Calculated properties

compound	symmetry	case	method	remark	result	measured
monoclinic Sn2SeSO10	#5	at 4.5 GPa	PBEsol	-	volume 12.9 Å³/atom	-
C4H9N7	P21/m	-	rVV10	-	lattice constant a 7.045 Å; lattice constant b 6.664 Å; lattice constant c 7.621 Å; density 1.449 g/cm³; mean distance to the nearest neighbour 1.143 Å; β of the conventional cell 96.38 °	a = 7.004, b = 7.018, c = 7.719 Å (single crystal, 273.15 K, single-crystal X-ray diffraction, on the paper's own axes)
orthorhombic TaW3Cu2	#65	uniaxially strained by +3% along [010]	r2SCAN+SOC	-	density of states within about 0.2 eV of the Fermi level 0.687 states/eV per atom	-
monoclinic Ni2CuSe6	#12	uniaxially strained by +2% along [010]	HSE12	-	theoretical band gap 0.00 eV	-
orthorhombic SnPd	#62	-	PBEsol	doubtful	formation energy -0.58 eV/atom	-
hexagonal La3CuPbS7	#173	-	LDA	doubtful: it includes the strain energy of another functional's geometry	formation energy -1.59 eV/atom	-
monoclinic CaRuCuSi2	#5	-	r2SCAN+SOC	-	theoretical band gap 0.00 eV	-
tetragonal ScGa2Al2	#139	same cell size and shape as YbGa2Al2	revTPSS	-	theoretical band gap 0.00 eV	-
orthorhombic MnFe4Pt3Pd4	#47	-	HSE12s	not the ground state; doubtful: the run may have ended in a false, metastable or unconverged electronic or spin state	density of states within about 0.4 eV of the Fermi level 0.321 states/eV per atom; spin polarisation near the Fermi level -31.65 %; largest spin moment on one atom 4.410 μB	-
cubic LiZrRhPb	#216	-	PBEsol	-	formation energy -0.55 eV/atom	-
orthorhombic In2GaS	#63	biaxially strained by -3% in the (010) plane	HSE06	-	theoretical band gap 0.00 eV	-
Tl2Te	P-3m1	+3% biaxial strain in the (0001) plane	HSE06	-	theoretical band gap 0.56 eV	-
monoclinic CdZrSi2O7	#5	-	r2SCAN	-	onset of strong absorption (10 per μm) 5.419 eV; reflectance at 589 nm 8.797 %; refractive index at 589 nm 1.843; extinction coefficient at 589 nm 0.000; refractive index at 193 nm 1.983; extinction coefficient at 193 nm 0.794	-
BaSrCaFeSe6	P42/mmc	-	PBEsol	-	theoretical band gap 0.00 eV	-
Fe2P2O7	C2/m	-	PBEsol+U+SOC	-	net magnetic moment 0.73 μB/atom	-
trigonal Li14Mn2O9	#147	biaxially strained by +1% in the (0001) plane	PBEsol+U	-	largest spin moment on one atom 4.463 μB	-
tetragonal Mg4RuCu3	#123	-	LDA	doubtful: it includes the strain energy of another functional's geometry	formation energy -0.01 eV/atom	-
orthorhombic La2Cu2AlInGa4	#25	biaxially strained by -1.5% in the (100) plane	r2SCAN	-	density of states within about 0.2 eV of the Fermi level 0.268 states/eV per atom; energy relative to the unstrained cell 5.123 meV/atom; mean in-plane stress, positive in tension -2.842 GPa	-
trigonal GaAlPAs	#156	biaxially strained by -1.5% in the (0001) plane	WC	-	mean electron effective mass 0.25 m_e	-
orthorhombic N	#71	at 1.5 GPa	rev-vdW-DF2	doubtful: two programs disagree under rev-vdW-DF2	volume 17.0 Å³/atom	-
tetragonal ordered TiIn0.8Ga0.2	#123	uniaxially strained by +1.5% along [110]	r2SCAN-L	-	theoretical band gap 0.00 eV	-
trigonal In4GaAlN6	#143	-	r2SCAN	-	theoretical smallest direct gap 0.799 eV	-
RbAsBr4	C2	-	r2SCAN	-	volume 38.4 Å³/atom	-
Hf3Ga5	Pmmm	-	OFR2	-	density of states within about 0.2 eV of the Fermi level 0.457 states/eV per atom	-